{"compound": "trigonal Rb2LiIrBr6", "space_group": "P-3m1, No. 164", "system": "(11-20) plane strained biaxially by +2.4%", "method": "GGA-PBEsol", "calculated bandgap energy [eV]": 1.62}
{"compound": "ZnTe", "space_group": "F-43m", "system": "+2.4% uniaxial strain along [110]", "expt.": "unstrained ZnTe (cubic, F-43m): band gap 2.2 eV (298 K)", "method": "r²SCAN", "calculated bandgap energy [eV]": 1.68}
{"compound": "alpha-Si3N4", "space_group": "P31c", "system": "+3% biaxial strain in the (11-20) plane", "expt.": "unstrained Si3N4 (P31c): optical gap 5.6 eV (powder, diffuse reflectance edge)", "method": "HSE", "calculated bandgap energy [eV]": 6.08}
{"compound": "tetragonal NbPt2Zn3", "space_group": "P4/mmm, No. 123", "system": "keeping the NbNi2Zn3 lattice", "method": "r²SCAN", "calculated bandgap energy [eV]": 0.00}
{"compound": "W2SnSe5Te", "space_group": "Cm", "method": "LDA", "remark": "doubtful: the gap is so narrow that the bands may be crossed or inverted", "calculated bandgap energy [eV]": 0.12}
{"compound": "trigonal SrPbCu2P2", "space_group": "P-3m1, No. 164", "method": "BEEF-vdW", "calculated bandgap energy [eV]": 0.00}
{"compound": "orthorhombic Zr4Nb4Al3Ga", "space_group": "Amm2, No. 38", "method": "r²SCAN", "calculated bandgap energy [eV]": 0.00}
{"compound": "tetragonal TiRhAl6", "space_group": "P4/mmm, No. 123", "method": "rSCAN", "calculated bandgap energy [eV]": 0.00}
{"compound": "rhombohedral CdAlPS", "space_group": "R3m, No. 160", "method": "HSE", "calculated bandgap energy [eV]": 2.81}
{"compound": "rhombohedral Sr4SnTe5", "space_group": "R-3m, No. 166", "method": "MS2", "calculated bandgap energy [eV]": 1.58}
{"compound": "tetragonal Sr2LaCu", "space_group": "P4mm, No. 99", "method": "r²SCAN", "calculated bandgap energy [eV]": 0.00}
{"compound": "tetragonal ordered Mg0.6Zn0.4O", "space_group": "I4/mmm, No. 139", "method": "HSE", "calculated bandgap energy [eV]": 4.01}
{"compound": "monoclinic MgCd2PbSSe3", "space_group": "Pm, No. 6", "system": "keeping the MgCd2HgSSe3 lattice", "method": "HSE", "calculated bandgap energy [eV]": 1.08}
{"compound": "orthorhombic Sc4As3Te", "space_group": "Cmmm, No. 65", "method": "MS-B86bl", "calculated bandgap energy [eV]": 0.00}
{"compound": "Al3BN2Sb2", "space_group": "Cm", "method": "GGA-PBEsol", "calculated bandgap energy [eV]": 0.00}
{"compound": "Pb3S2Se", "space_group": "C2/c", "method": "r2SCANh", "calculated bandgap energy [eV]": 1.05}
{"compound": "cubic La4N3", "space_group": "Pm-3m, No. 221", "system": "keeping the Y4N3 lattice", "method": "HSE", "calculated bandgap energy [eV]": 0.00}
{"compound": "cubic ordered Mg0.5Cd0.5Cu", "space_group": "Fm-3m, No. 225", "method": "HSE", "calculated bandgap energy [eV]": 0.00}
{"compound": "CuIn3Sb2Te2", "space_group": "P-4m2", "method": "r²SCAN", "remark": "doubtful: the gap is so narrow that the bands may be crossed or inverted", "calculated bandgap energy [eV]": 0.08}
{"compound": "SrO2", "space_group": "C2/c", "system": "-2.25% biaxial strain in the (001) plane, other dimensions held", "method": "HSE", "calculated bandgap energy [eV]": 5.10}
{"compound": "monoclinic Ge4S2SeTe", "space_group": "Cm, No. 8", "method": "B3LYP", "calculated bandgap energy [eV]": 1.01}
{"compound": "cubic KNaRbIrH6", "space_group": "F-43m, No. 216", "method": "HSE", "calculated bandgap energy [eV]": 4.91}
{"compound": "trigonal MoCl6", "space_group": "P-31m, No. 162", "system": "at 0.5 GPa", "method": "rSCAN", "calculated bandgap energy [eV]": 1.15}
{"compound": "tetragonal Mg2Zr2Au2AgZn", "space_group": "P-4m2, No. 115", "method": "HSE", "calculated bandgap energy [eV]": 0.00}